With PBE+D3(BJ), we obtain for a nanosheet of Sn3S2Se4 (space group R3) (1L) (remark: doubtful) a conduction band minimum below the vacuum level of 5.27 eV.

Calculations on the (110) surface of 3C-SiC (space group F-43m) (6.2 Å film, hydrogen-capped) with PBE+D3(BJ) yield a conduction band minimum below the vacuum level of 2.73 eV.

Calculations on a neutral missing N atom in delta′-dititanium nitride (30-atom cell, Ti-rich growth conditions) with MACE-MPA-0 (machine-learned potential) yield an energy of formation of 0.26 eV.

With LDA, we obtain for the (11-20) surface of delafossite CuGaO2 (space group R-3m) (8.9 Å film) a conduction band minimum below the vacuum level of 4.38 eV.

Calculations on the (100) surface of Hg5Se4Te (space group I-4m2) (8.8 Å film) with HSE06 yield a computed E_g (direct) of 1.160 eV.

With HSE06@PBE, we obtain for orthorhombic antimony selenide a computed band gap E_g of 1.25 eV. Experimentally, Sb2Se3 (Pnma) has a band gap of 1.2 eV (orthorhombic, 0 K, approximate).

With PBEsol, we obtain for a neutral Al antisite on the Ga site (site 4 of 6) in Al2InGa9N12 (space group Cm) (vs. pure elements, 24 atoms/cell) an energy of formation of -1.70 eV.

With LDA, we obtain for a neutral Cd antisite on the Zn site in Cd2ZnS3 (space group Cmc2_1) (vs. pure elements, 24 atoms/cell) (remark: doubtful: it includes the strain energy of another functional's geometry) an energy of formation of 0.02 eV.

With TPSS, we obtain for Tl3VSeS3 (space group R3m) (remark: doubtful: it includes the strain energy of another functional's geometry) a mixing energy relative to Tl3VSe4 and Tl3VS4 in the I-43m structure of -0.471 meV/atom.

Calculations on Zn5S4Te (space group I-4m2) with r²SCAN yield a harmonic average of the effective mass of holes over crystal directions of 0.477 m_e.

Calculations on a substitutional Pd impurity at the Cu site in IrCoCu2Al4 (space group Cmm2) (1-in-8 replacement) with PBEsol yield a lattice parameter a of 5.033 angstrom, a unit-cell parameter b of 7.997 angstrom, a lattice parameter c of 5.097 angstrom, a doped-site bond distance d_avg, averaged over the 12 nearest neighbours of 2.670 angstrom and a ΔV/V (per-atom volumes) of 0.793 %.

Calculations on a neutral Ni antisite on the Pt site in Hf2PtNiGe2 (space group P-4m2) (vs. pure elements, 24 atoms/cell) with PBE yield an energy of formation of 0.76 eV.

Calculations on Ga4SbAs3 (space group P-43m) with PET-OMat-S (machine-learned potential) yield a G_H of 35.26 GPa, a Young's modulus (Voigt–Reuss–Hill average) of 86.87 GPa, a mixing energy relative to GaSb and GaAs in the F-43m structure of 22.62 meV/atom, a polycrystalline Poisson's ratio ν (Hill average) of 0.232, a Vickers hardness predicted by an empirical model of 5.325 GPa and a v_L (polycrystal) of 4.441 km/s.

Calculations on a substitutional Ni impurity at the Cu site in Zr5CuPb3 (space group P6_3/mcm) (1-in-4 replacement) with r²SCAN yield an electronic DOS in a window of about ±0.4 eV centered on the Fermi energy of 0.738 states/eV per atom.

With PBE+D3(BJ), we obtain for a neutral Bi antisite on the Te site (next to 3 Bi and 3 Sb) in a sheet of BiSbTe3 (20-atom simulation cell) a workfunction of 4.99 eV.

With LDA, we obtain for a (001)-oriented surface of B1 zinc oxide (t_film = 8.5 Å) (remark: doubtful: it includes the strain energy of another functional's geometry) an E_surf of 0.99 J/m².

Calculations on the (010) surface of Ga2InP2As (space group Imm2) (12.0 Å film) with PBE yield a conduction band minimum below the vacuum level of 4.38 eV.

Calculations on a neutral C interstitial in ZnCdC2O6 (space group R-3) (40-atom simulation cell) with PBE yield a largest atomic shift in the host crystal of 0.903 angstrom.

With GFN1-xTB (tight binding), we obtain for PbGe2Si3C6 (space group P31m) an electron band mass of 0.97 m_e.

With PBE, we obtain for a neutral In vacancy in InBTeF4 (space group F-43m) (28-atom cell) (remark: doubtful: the average over energy may be far from the value at the Fermi level itself, and can even change the other way) an electronic DOS in a window of about ±0.4 eV centered on the Fermi energy of 0.378 states/eV per atom.

Calculations on a neutral missing N atom (site 6 of 8) in Ge5SiN8 (space group Pm) (vs. pure elements, 28 atoms/cell) with LDA (remark: doubtful: it includes the strain energy of another functional's geometry) yield an energy of formation of 3.04 eV.

Calculations on a (001)-oriented surface of NaSb (space group P2_1/c) (t_film = 11.0 Å) with HSE06@PBE yield a valence band maximum below the vacuum level of 3.80 eV.

With revTPSS, we obtain for a neutral missing Y atom in YAl3O6 (space group R3) (vs. pure elements, 40 atoms/cell) (remark: doubtful: it includes the strain energy of another functional's geometry) an energy of formation of 12.33 eV.

Calculations on a (11-20)-oriented surface of lithium iron(III) oxide (space group R-3m) (t_film = 8.4 Å) with PBEsol yield a mean distance to the closest neighbouring atom of 1.909 angstrom, a slab thickness between the outermost nuclei of 6.905 angstrom and a separation of the closest pair of atoms of 1.859 angstrom.

With BLYP, we obtain for LuCu5 (space group I-4m2) (under -2% of biaxial strain in the (001) plane) an electronic DOS in a window of about ±0.4 eV centered on the Fermi energy of 0.449 states/eV per atom.

Calculations on a nanosheet of TiTaS2Te2 (space group C2/m) (1L) with LDA yield an electronic DOS in a window of about ±0.2 eV centered on the Fermi energy of 0.608 states/eV per atom.

With PBEsol, we obtain for Cd2Zn3S3Se2 (space group R3m) a V/N of 22.7 Å^3/atom.

Calculations on a nanosheet of TiSnS2Se2 with PBE yield a workfunction of 5.88 eV.

Calculations on the (11-20) surface of CuPt-ordered InGaP2 (space group R3m) (8.0 Å film) with r²SCAN yield a valence band maximum below the vacuum level of 5.54 eV.

Calculations on lanthanum hexaboride (space group Pm-3m) with r²SCAN yield a V/N of 10.2 Å^3/atom. Measurements on it find a volume of 10.26 Å³/atom (diffraction).

With HSE06@PBE, we obtain for a nanosheet of WMoO4Br4 (space group Pm) (2 monolayers) a conduction band minimum below the vacuum level of 5.39 eV.

Calculations on a neutral missing O atom (site 5 of 6) in CdZn5O6 (space group P3m1) (36-atom simulation cell) with PBE0@PBE yield a computed energy gap between occupied and unoccupied states of 1.329 eV.